DFT results

1. aragonite-type lanthanum orthoborate: HSE06 theoretical bandgap 6.78 eV
2. CuPbAl2S5 in P3m1: LAK theoretical bandgap 0.00 eV
3. InAlBN3 in P3m1: r2SCAN theoretical bandgap 1.19 eV
4. copper germanium sulphide in Cc, constrained to the Cu2GeSe3 lattice: PBEsol (remark: doubtful: the gap is so narrow that the bands may be crossed or inverted) theoretical bandgap 0.08 eV; vs measured: unstrained Cu2GeS3 (Cc): band gap 1.65 eV (powder, 295 K, quantum-efficiency edge)
5. InBPAs in Pm: WC theoretical bandgap 0.00 eV
6. Sn2GePb5 in P3m1, [0001] axis strained uniaxially by -1.5%: PBEsol theoretical bandgap 0.00 eV
7. Sb2Te3 in R-3m, -1% biaxial strain in the (0001) plane: r2SCAN+D3(BJ) theoretical bandgap 0.37 eV; vs measured: unstrained Sb2Te3 (R-3m): band gap 0.3 eV (300 K)
8. cristobalite-type boron orthophosphate in I-4, [110] axis strained uniaxially by -1%: PBE theoretical bandgap 7.27 eV